DFT results

According to r2SCAN0, perovskite neodymium scandium oxide (remark: of the electrons alone, at long wavelengths) has a refractive index n of 2.01 and a birefringence magnitude of 0.0440. As measured, NdScO3 (Pnma) has a refractive index of 2.15 (film, ellipsometry at 400 nm).

At the GGA-PBE level, Dy-211 (CuDy2BaO5) (remark: of the electrons alone, at long wavelengths) shows a refractive index n of 2.54 and a birefringence magnitude of 0.519.

According to r2SCAN0, CaV2O6 (calcium metavanadate) (space group C2/m, no. 12) (remark: of the electrons alone, at long wavelengths) has a refractive index n of 1.82 and a birefringence magnitude of 0.147.

At the r2SCAN with independent particles and HSE06's gap, at long wavelengths level, La2Ti2O7 (space group P21) (on the r2SCAN structure) shows a refractive index n of 2.18 and a birefringence magnitude of 0.0546.